{"compound": "monoclinic AgHg2AlSe2S2", "space_group": "Cm", "method": "evGW0@r2SCAN", "computed minimum direct energy gap [eV]": 0.982}
{"compound": "cubic K3SH", "space_group": "Pm-3m", "method": "r2SCAN meta-GGA", "effective mass of electrons [m_e]": 0.50}
{"compound": "tetragonal PbB2Se4", "space_group": "I422", "method": "DFT-LDA", "atomic volume [Å^3/atom]": 21}
{"compound": "rhombohedral BaAu3Si", "space_group": "R3m", "method": "AM05", "ΔEf [eV per atom]": -0.5}
{"compound": "hexagonal La2NiCuGe2", "space_group": "P-6m2", "method": "DFT (PBEsol)", "in-plane ρλ product [10⁻¹⁶ Ω m²]": 17.71, "bulk resistivity × MFP, c direction [10⁻¹⁶ Ω m²]": 160.8, "Poisson's ratio (Voigt–Reuss–Hill average)": 0.321, "polycrystalline P-wave velocity [km/s]": 4.392, "speed of sound (shear waves, polycrystal) [km/s]": 2.254, "Debye temperature (elastic) [K]": 272.6}
{"compound": "tetragonal YPt2Ge2", "space_group": "I4/mmm", "method": "DFT (PBEsol)", "remark": "without LO-TO splitting", "highest phonon wavenumber at q = 0 (without LO–TO splitting) [1/cm]": 276}
{"compound": "K2SrSnS4", "space_group": "I-42m", "method": "r2SCAN meta-GGA", "direction-averaged hole mass mh (harmonic mean) [m_e]": 1.546}
{"compound": "Rh2Co4AlGa5", "space_group": "I4/mmm", "method": "DFT (PBEsol)", "atomic volume [Å^3/atom]": 12}
{"compound": "trigonal CaZn3SSe3", "space_group": "P3m1", "method": "r2SCAN meta-GGA", "direction-averaged hole mass mh (harmonic mean) [m_e]": 0.619}
{"compound": "orthorhombic In3B2As5", "space_group": "Imm2", "method": "HSE06 hybrid DFT", "atomic volume [Å^3/atom]": 22}
{"compound": "triclinic MnHfF6", "space_group": "P-1", "method": "HSE06 hybrid DFT", "remark": "doubtful", "atomic volume [Å^3/atom]": 18}
{"compound": "CaMg5P4", "space_group": "P-3m1", "method": "DFT (PBEsol)", "Debye temperature (elastic) [K]": 473.9}
{"compound": "tetragonal PbZnTe2", "space_group": "P-4m2", "system": "fixed HgZnTe2 cell", "method": "DFT (PBEsol)", "remark": "without LO-TO splitting", "highest phonon wavenumber at q = 0 (without LO–TO splitting) [1/cm]": 229}
{"compound": "tetragonal InGa4PSb4", "space_group": "I-4", "method": "BEEF-vdW", "ΔEf [eV per atom]": -0.2}
{"compound": "tetragonal YB2C2", "space_group": "I4/mcm", "system": "fixed CaB2C2 cell", "method": "HSE06 hybrid DFT", "computed Eg [eV]": 0.0, "experiment": "unstrained YB2C2 (phase not stated): band gap = 0 eV (a metal, no gap)"}
{"compound": "monoclinic NiPtGeO6", "space_group": "Cm", "method": "rVV10", "computed Eg [eV]": 0.7}
{"compound": "La2AlInO6", "space_group": "P21/c", "method": "r2SCAN meta-GGA", "atomic volume [Å^3/atom]": 13}
{"compound": "Pb2S3", "space_group": "R-3m", "method": "r2SCAN+rVV10", "lowest ω_opt(Γ) (< 0 if imaginary) [1/cm]": 37.13}
{"compound": "BC8 silicon", "system": "at 8 GPa", "method": "SG4", "lowest ω_opt(Γ) (< 0 if imaginary) [1/cm]": 99.80}
{"compound": "tetragonal TaPt8", "space_group": "I4/mmm", "method": "HSE12", "electronic DOS in a window of about ±0.2 eV centered on the Fermi energy [states/eV per atom]": 0.571}
{"compound": "orthorhombic AlBNP", "space_group": "Pmm2", "system": "-3% equibiaxial strain in (010), other strain components zero", "method": "DFT (PBEsol)", "remark": "without LO-TO splitting", "highest phonon wavenumber at q = 0 (without LO–TO splitting) [1/cm]": 864}
{"compound": "B1 zinc oxide", "system": "+3.6% shear deformation between [110] and [001]", "method": "rMGGAC", "computed Eg [eV]": 1.6, "experiment": "unstrained ZnO (hexagonal): band gap = 3.2 eV (300 K, direct)"}
{"compound": "B2 SrCd", "method": "PET-OMAD-S (machine-learned potential)", "bulk modulus [GPa]": 28}
{"compound": "tetragonal NaLi2N", "space_group": "I-4m2", "method": "DFT (PBEsol)", "Voigt–Reuss–Hill shear modulus [GPa]": 13.87, "VRH Young's modulus [GPa]": 36.52}
{"compound": "monoclinic ScInAu2O6", "space_group": "P2/m", "method": "AM05", "effective mass of electrons [m_e]": 2.63}
{"compound": "YHBr2", "space_group": "P63/mmc", "method": "rVV10", "atomic volume [Å^3/atom]": 22}
{"compound": "trigonal Ga2Al2N3P", "space_group": "P3m1", "system": "ε_biax = +0.8% in the (0001) plane", "method": "r2SCAN meta-GGA", "electronic DOS in a window of about ±0.2 eV centered on the Fermi energy [states/eV per atom]": 0.035, "strain energy Es [meV atom⁻¹]": 1.626, "average of the two in-plane principal stresses (tension taken as positive) [GPa]": 2.592}
{"compound": "cubic WMoIrAl", "space_group": "F-43m", "method": "MACE-MPA-0 (machine-learned potential)", "polycrystalline P-wave velocity [km/s]": 5.478, "speed of sound (shear waves, polycrystal) [km/s]": 2.423, "Debye temperature (elastic) [K]": 331.9}
{"compound": "trigonal In4P2AsSb", "space_group": "P3m1", "method": "r2SCAN meta-GGA", "ΔEf [eV per atom]": -0.3}
{"compound": "rhombohedral boron nitride", "system": "ε_biax = -0.75% in the (0001) plane", "method": "rev-vdW-DF2", "atomic volume [Å^3/atom]": 9, "experiment": "unstrained BN (F-43m): volume = 5.91 Å³/atom (diffraction)"}
{"compound": "monoclinic Mg4TaNbN6", "space_group": "Cm", "system": "+2.4% equibiaxial strain in (100), other strain components zero", "method": "r2SCANh", "computed minimum direct energy gap [eV]": 4.024}
{"compound": "orthorhombic YWO4", "space_group": "Cmmm", "system": "-3% equibiaxial strain in (001), other strain components zero", "method": "r2SCAN meta-GGA", "lowest ω_opt(Γ) (< 0 if imaginary) [1/cm]": -75.93}